Simulation summary

r²SCAN+U run on NiGeSi₂O₇ (P1, #1) finished: volume = 10 Å3/atom
r²SCAN+rVV10 run on NiP₄F₁₂ (I4̄3m, #217) finished: volume = 17 Å3/atom
r2SCAN run on YIr₂Ge₂ (P4/nmm, #129) finished: volume = 18 Å3/atom
r2SCAN run on ordered NaTa₀.₅Nb₀.₅O₂ (Pmma, #51) finished: volume = 11 Å3/atom
r2SCAN run on MgTaN₂ (P6₃/mmc, #194), spin-unpolarized finished: volume = 10 Å3/atom
r2SCAN run on Ti5B4C3 (Cmmm) finished: volume = 9 Å3/atom
r²SCAN+rVV10 run on Pt₂CrSe₂ (P2/c, #13) finished: volume = 20 Å3/atom
r2SCAN run on TlAsS2 (Cc) finished: volume = 27 Å3/atom; vs observed: TlAsS2 (P21/c): volume 25.86 Å³/atom (diffraction)
r2SCAN run on Zr4O7(O2) (P1) finished: volume = 11 Å3/atom
HSE06+D3 run on rock-salt CaSe (Fm-3m) finished: volume = 25 Å3/atom
r2SCAN run on KTlPb (P4/nmm, #129) finished: volume = 37 Å3/atom
r2SCAN run on SrLaAlGeO₆ (F4̄3m, #216) finished: volume = 11 Å3/atom